Simulation summary

1. Cd(OH)F [R3m]: r2SCAN+rVV10 bulk modulus B 68 GPa
2. MgBe3Te2Se2 [Pmn21]: r2SCAN+rVV10 bulk modulus B 62 GPa
3. Cr₂CN [P-6m2, no. 187]: r²SCAN bulk modulus B 365 GPa
4. CaGd₂MgAlSi₃O₁₁N [F222, no. 22]: r²SCAN bulk modulus B 167 GPa
5. HfNi4Cu [R3m]: r²SCAN bulk modulus B 200 GPa
6. triclinic FeVO₄ [P-1, no. 2]: r2SCAN+U+rVV10 bulk modulus B 92 GPa; vs experiment: bulk modulus 80 GPa (give or take 4, by x-ray diffraction under pressure, on a single crystal)
7. Zr₆AlN [R-3, no. 148]: r²SCAN bulk modulus B 112 GPa
8. Pt₂PbTe [P-6m2, no. 187]: r²SCAN bulk modulus B 118 GPa
9. Ca2Ni9B [P6/mmm]: r²SCAN bulk modulus B 143 GPa
10. Sc₆Ti₆Ta₄C₁₅ [Im-3m, no. 229]: r²SCAN bulk modulus B 232 GPa
11. Cs₂Hf₁₅Al₃Bi₆ [P-3m1, no. 164]: r2SCAN+rVV10 bulk modulus B 49 GPa
12. MnFe₃Si₄ [R3, no. 146]: r²SCAN bulk modulus B 210 GPa
13. NbO₂ [I4₁/a, no. 88]: r²SCAN bulk modulus B 229 GPa; vs experiment: NbO2 (phase not stated): bulk modulus 236 GPa (298 K, adiabatic)
14. Hf₃B₂Te [P6₃/mmc, no. 194]: r²SCAN bulk modulus B 141 GPa
15. GeSb₆Te [Pm, no. 6]: r2SCAN+rVV10 bulk modulus B 39 GPa
16. CaSnAs [P4/nmm, no. 129]: r2SCAN+rVV10 bulk modulus B 49 GPa
17. Ni₃₇Os₂O₄₀ [P-1, no. 2]: r2SCAN+U bulk modulus B 206 GPa
18. LaMoO₅ [P2₁/c, no. 14]: r²SCAN bulk modulus B 47 GPa
19. KCuPtS₃ [P6₃/mcm, no. 193]: r²SCAN bulk modulus B 59 GPa
20. PtTe₃ [P-3m1, no. 164]: r2SCAN+rVV10 bulk modulus B 52 GPa
21. LiTa₂N₃ [Pnma, no. 62]: r²SCAN bulk modulus B 237 GPa
22. Sc₁₀C₃O₈ [R-3m, no. 166]: r²SCAN bulk modulus B 168 GPa
23. Ta4Si3O16 [I-43m]: r²SCAN bulk modulus B 149 GPa
24. KZrO₂ [R-3m, no. 166]: r²SCAN bulk modulus B 113 GPa